Computed values

| compound | space group | theory | result | experiment |
|---|---|---|---|---|
| IrS2 | Pnma | revTPSS | heat of formation -0.32 eV per atom | formation enthalpy -33 kcal/mol (298 K) |
| rock-salt lead selenide | Fm-3m | optB86b-vdW | G (polycrystalline average) 28.9 GPa; polycrystalline elastic modulus E 73.2 GPa; Poisson's ratio of a randomly oriented polycrystal 0.265; c11 134 GPa; c12 10.9 GPa; c13 10.9 GPa | shear modulus 25.3 GPa (300 K, from measured sound speeds, ultrasonic pulse-echo), Young's modulus 64.8 GPa, Poisson's ratio 0.291 (isotropic average of measured elastic constants), C11 123.7 GPa (rock salt, 298 K), C12 19 GPa (300 K) |
| NaClO3 | P213 | PET-OMATPES (a learned potential that was trained on r2SCAN), at its own relaxed structure and not DFT's | cell volume per atom 13.7 Å³/atom | volume 14.05 Å³/atom (diffraction) |
| BiVO₂(SeO₃)₂ | P2₁/c | HSE06+D3 | calculated lowest direct bandgap 3.85 eV | - |